Computed values

With optB88-vdW, we obtain for a neutral Ta vacancy defect (v(Ta)) in TiTaFeCo (F-43m) (32-atom supercell) (remark: doubtful) a net spin moment of the cell of 10.81 μB.

Calculations on a slab cut parallel to the (100) plane of CaMgSb2 (t_film ≈ 9 Å, surface ∥ parent {100}_tet) with LDA yield an ionization potential of 3.9 eV.

With r²SCAN, we obtain for PdSi7O16 (P1) (middle impurity pair) (remark: doubtful: the cells may differ in a second way, such as a distortion that only some of them made, so their differences needn't come from the stated change) an interaction energy of the pair (negative for attraction) of 0.069 eV.

Calculations on Pt2AgCu4 (11-20) (R3m) (4.0 Å thick) with HSE06 yield a density of states within about 0.2 eV of the Fermi level of 0.417 states/eV per atom.

Calculations on RuCo3 (P-6m2) with MACE-MPA-0 (machine-learned potential) yield a volume of 12 Å³/atom.

Calculations on La2AgF8 (010) (C2/m) (5.6 Å thick) with GGA-PBEsol yield a work function of 5.8 eV.

With r2SCANh, we obtain for NaHgPbSb (F-43m) a calculated widest gap near the Fermi level of 0.385 eV and a calculated gap between filled and empty levels of 0.385 eV.

Calculations on Ti4Au4Al3In (Imm2) with SevenNet-0 (machine-learned potential) yield a formation energy of -0.5 eV/atom.

With r2SCAN+D3(BJ), we obtain for the (010) surface of Cd4HgSe2Te3 (R3m) (9.0 Å film) an ionization potential of 5.6 eV.

When InSe (P-6m2) is measured, the optical gap is 1.9 eV (film, 2 layers, 300 K, photoluminescence). With GLLB-SC, we obtain for a two-dimensional crystal of epsilon-InSe (P-6m2) (thickness of 2 layers) a calculated band gap of 2.0 eV.

Calculations on SrPdAgSi2 (I-4m2) with PET-OMat-S (machine-learned potential) (remark: without LO-TO splitting) yield a highest zone-center phonon of 351 cm-1.

With HSE06, we obtain for a neutral Sc vacancy defect (v(Sc)) in Sc6Al2CO (Fm-3m) (pure-element reservoirs, 30-atom supercell) (remark: doubtful: it includes the strain energy of another functional's geometry) a formation energy of 2.5 eV.

With r2SCAN+D3(BJ), we obtain for a neutral Te vacancy defect (v(Te)) (site 3 of 3) in Hf2TiSe3Te3 (P3m1) (36-atom supercell) a density of states within about 0.4 eV of the Fermi level of 0.355 states/eV per atom.

Calculations on Co2V2O7 (010) (C2/m) (8.5 Å thick) with r2SCAN+rVV10 yield a magnetic moment of 0.5 μB/atom.

With r²SCAN, we obtain for Ag3Br4Cl (Cm) a density of 5.168 g/cm³, a mean distance to the nearest neighbour of 2.570 Å, a lattice constant a of 11.58 Å, a lattice constant b of 6.374 Å, a lattice constant c of 8.260 Å and a β of the conventional cell of 134.3 °.

Calculations on MoCo3Si4 (R3) with GGA-PBEsol yield a density of states within about 0.4 eV of the Fermi level of 0.750 states/eV per atom.

With r²SCAN, we obtain for the (11-20) surface of CsScGeBr6 (P312) (7.0 Å film) a surface energy of 0.1 J/m2.

Calculations on NbW4Mo (11-20) (P3m1) (6.7 Å thick) with HSE06 (remark: doubtful: it includes the strain energy of another functional's geometry) yield a surface energy of 3.6 J/m2.

With r²SCAN, we obtain for NbN (110) (I4_1md) (6.1 Å thick) a surface energy of 3.0 J/m2.

Calculations on BaSrGe2 (010) (Pmc2_1) (18.8 Å thick) with HSE06 yield a density of states within about 0.2 eV of the Fermi level of 0.457 states/eV per atom.

Calculations on the (10-10) surface of MnCo (P-3m1) (4.2 Å film) with GGA-PBEsol (remark: doubtful) yield a mean distance to the nearest neighbour of 2.368 Å, a distance between the film's outermost nuclei of 2.699 Å and a shortest distance between two atoms of 2.361 Å.

With r²SCAN, we obtain for Na at the Sn position (Na(Sn)) in pyrite-type SnO2 (substitution level 1/8) a substitution energy of 7.1 eV.

Calculations on Ga3AlN3P (P3m1) with r2SCAN+D4 yield a density of states within about 0.4 eV of the Fermi level of 0.044 states/eV per atom.

Calculations on Se at the Ge position (Se(Ge)) in MgGeAs2 (I-42d) (substitution level 1/8) with HSE06 yield a calculated widest gap near the Fermi level of 0.705 eV and a calculated gap between filled and empty levels of 0.705 eV.